DFT results

compound & space group & system & experimental value & functional & remark & highest zone-center phonon [cm-1] \\
\hline
InGaAl2S6 (indium gallium aluminum sulfide) & R3 & - & - & MACE-MPA-0 (machine-learned potential) & without LO-TO splitting & 349 \\
LaB12Si & P4/mmm & - & - & SevenNet-l3i5 (machine-learned potential) & without LO-TO splitting & 1236 \\
CaSnNP & R3m & - & - & PET-OMAD-S (machine-learned potential) & without LO-TO splitting & 390 \\
PtFe4 intermetallic & I4/mmm & - & - & PBEsol & without LO-TO splitting & 289 \\
MgCdF4 (magnesium cadmium fluoride) & Cmmm & -3% isotropic strain within the (010) plane & - & PET-OMAD-S (machine-learned potential) & without LO-TO splitting & 569 \\
zinc-blende GaN & F-43m & - & highest zone-centre phonon = 552 cm⁻¹ & r2SCAN+rVV10 & without LO-TO splitting & 547 \\
MgTe & F-43m & - & MgTe (phase not stated): zone-centre TO phonon = 235 cm⁻¹ (300 K, Raman spectroscopy) & PBE+D3(BJ) & without LO-TO splitting & 247 \\
Zr3GeO8 & C2/m & - & - & MACE-MPA-0 (machine-learned potential) & without LO-TO splitting & 736 \\
CuAu-type InGaP2 & - & under uniaxial strain of +0.75% in the [110] direction & unstrained InGaP2 (alloy, F-43m): highest zone-centre phonon = 372 cm⁻¹ (infrared transmission) & PET-OMat-S (machine-learned potential) & without LO-TO splitting & 323 \\
GaB3N2As2 & Pmm2 & - & - & GFN1-xTB (tight binding) & doubtful: it relaxed to a cell whose proportions differ from the given one's by over 8%; without LO-TO splitting & 1285 \\
LiBaBi intermetallic & P-62m & under uniaxial strain of +1% in the [0001] direction & - & PBE+D3 & without LO-TO splitting & 252 \\
HfSTe & - & sheet, +0.5% biaxial strain in its plane & - & PET-MAD-S 1.6 (machine-learned potential) & without LO-TO splitting & 278 \\
Tl3BiCl6 & Fm-3m & - & - & LDA & without LO-TO splitting & 285 \\
InGaTe2 (indium gallium telluride) & I4/mcm & under uniaxial strain of +2.4% in the [001] direction & - & PBEsol & without LO-TO splitting & 214 \\
wurtzite MgO & P63mc & - & MgO (rocksalt, Fm-3m): highest zone-centre phonon = 396 cm⁻¹ (single crystal, 300 K, infrared spectroscopic ellipsometry) & PBEsol & without LO-TO splitting & 521 \\
Al3PAs2 & P3m1 & - & - & PBE+D3(BJ) & without LO-TO splitting & 435 \\